Computed values

In2Ga3P4Sb (Imm2)
functional: DFT-r2SCAN
crystallographic density D_x: 4.741 g/cc
avg. NN distance r_NN: 2.465 Å
cell length a: 4.054 Å
unit cell dimension b: 4.077 Å
c-axis lattice parameter: 29.01 Å
average nearest-neighbor distance at the 4-coordinate P site: 2.459 Å

InNiRhHg (F-43m), constrained to the MgRhNiIn lattice
functional: r²SCAN+rVV10
calculated energy band gap: 0.00 eV

ordered Sr0.5Ca0.5O (R-3m), -4.5% biaxial strain parallel to (11-20)
functional: PET-OMat-S (machine-learned potential)
isotropic average of the lattice thermal conductivity tensor at 300 K: 9.249 W m-1 K-1
κ_lat ⊥ c at 300 K: 9.325 W m-1 K-1
c-axis lattice thermal conductivity at 300 K: 9.098 W m-1 K-1
mean κ_lat of the monoisotopic crystal at T = 300 K: 9.317 W m-1 K-1

In2Cd3MgCa6 (I4mm)
functional: DFT-PBEsol
V/N: 27.4 Å³/atom

InRhIrTa (I-4m2)
functional: DFT-r2SCAN
enthalpy of formation: -0.51 eV atom⁻¹

InTiHf (P4/nmm)
functional: HISS
V/N: 21.3 Å³/atom

Ni5Ta (Cmmm), -0.75% biaxial strain parallel to (001)
functional: DFT-PBEsol
V/N: 11.3 Å³/atom

Pt2Cu5Ag (I4/mmm)
functional: DFT-HSE06
remark: doubtful: the cell and its end members may not have kept one structure
ΔE_mix vs. Pm-3m PtCu3 and Pm-3m PtAg3: 39.36 meV per atom

SnMoS2Te2 (P-6m2)
functional: rVV10
remark: without LO-TO splitting
highest Γ-point phonon frequency: 317 cm^-1

Rh4TiMg3 (P4/mmm)
functional: PBEsol+DMFT
calculated energy band gap: 0.00 eV

Al2Ru4TaTi (P4/mmm)
functional: AM05
V/N: 14.0 Å³/atom

ZrCaB4 (P6/mmm)
functional: DFT-r2SCAN
enthalpy of formation: -0.65 eV atom⁻¹

RuNbAs (F-43m)
functional: DFT-PBEsol
remark: doubtful: the gap is so narrow that the bands may be inverted
m_e*: 0.28 m₀

Al4InAs2Sb3 (Cm)
functional: LC-ωPBE
calculated energy band gap: 5.56 eV

HfSnPtSe6 (R3)
functional: r²SCAN+rVV10
enthalpy of formation: -0.75 eV atom⁻¹

Zn2AgAu2Ca (P-3m1), -1% biaxial strain parallel to (0001)
functional: DFT-PBEsol
lowest zone-center optical phonon frequency (negative if imaginary): 61.10 cm^-1

As2SO (P-1)
functional: rVV10
crystallographic density D_x: 3.883 g/cc
avg. NN distance r_NN: 1.993 Å
cell length a: 5.349 Å
unit cell dimension b: 5.410 Å
c-axis lattice parameter: 6.455 Å
average distance d_avg from S to the 2 nearest atoms: 2.348 Å

RhYC2 (Amm2), ε_[010] = +2%, uniaxial
functional: r²SCAN+D3(BJ)-ATM+SOC
V/N: 13.3 Å³/atom

Al2Ag2La (I4/mmm)
functional: rev-vdW-DF2
remark: without LO-TO splitting
highest Γ-point phonon frequency: 345 cm^-1

AuPtCa2P2 (Amm2)
functional: DFT-r2SCAN
cell length a: 8.307 Å
unit cell dimension b: 4.129 Å
c-axis lattice parameter: 7.139 Å
crystallographic density D_x: 7.245 g/cc
avg. NN distance r_NN: 2.622 Å
average distance d_avg from Pt to the 3 nearest atoms: 2.382 Å

InPd2Mn (Fm-3m)
functional: DFT-PBEsol
density of electronic states g(E) within roughly 0.2 eV on either side of the Fermi level: 0.476 states/eV per atom
average Fermi velocity: 6.926 10⁵ m/s
DOS spin polarization near E_F: -22.39 %
highest spin moment of any atom: 3.856 μ_B
experiment: ordered moment = 4.3 μB (powder, for Mn, neutron diffraction)

Al9WNbZr (Fmm2)
functional: DFT-r2SCAN
remark: doubtful
electron-phonon coupling strength λ: 0.109
electron MFP at 300 K: 22.30 nm

ordered Mo0.5W0.5Te2 (P-3m1), 2:2 superlattice
functional: rVV10
enthalpy of formation: -0.08 eV atom⁻¹

Pd2Ca2Si (Immm)
functional: DFT-PBEsol
G_Hill: 35.38 GPa
aggregate Young's modulus Y (VRH): 92.08 GPa
polarization-averaged intraband plasma energy: 4.728 eV
ρ_0λ averaged over transport directions: 15.23 10⁻¹⁶ Ω m²
isotropic Poisson ratio (VRH): 0.301
longitudinal sound velocity v_l (polycrystalline): 4.863 km/s

TaCr2 (Fd-3m), +1.5% biaxial strain in the (111) plane
functional: PET-OMat-S (machine-learned potential)
remark: without LO-TO splitting
highest Γ-point phonon frequency: 392 cm^-1

AlGaIn2Se4 (C2)
functional: DFT-PBEsol
calculated E_g (direct): 1.362 eV

Ga3W (Pmm2)
functional: DFT-r2SCAN
V/N: 15.4 Å³/atom

La6As2PSb3 (C2/m)
functional: DFT-HSE06
density of electronic states g(E) within roughly 0.4 eV on either side of the Fermi level: 0.095 states/eV per atom
ΔE_mix vs. R-3m La2AsSb and R-3m La2PSb: 1.099 meV per atom

SnCu2BeSe2S2 (C2)
functional: DFT-r2SCAN
m_e*: 0.15 m₀

TiHfSi (P-62m)
functional: BLYP
V/N: 17.9 Å³/atom

CoFe2Si (F-43m), constrained to the Fe2CoGe lattice
functional: DFT-r2SCAN
avg. NN distance r_NN: 2.465 Å
average nearest-neighbor distance at the 8-coordinate Si site: 2.465 Å

RhPSe (P213)
functional: DFT-r2SCAN
G_Hill: 104.5 GPa
aggregate Young's modulus Y (VRH): 257.1 GPa
stiffness matrix element C11: 346.1 GPa
stiffness matrix element C12: 65.21 GPa
stiffness matrix element C44: 85.62 GPa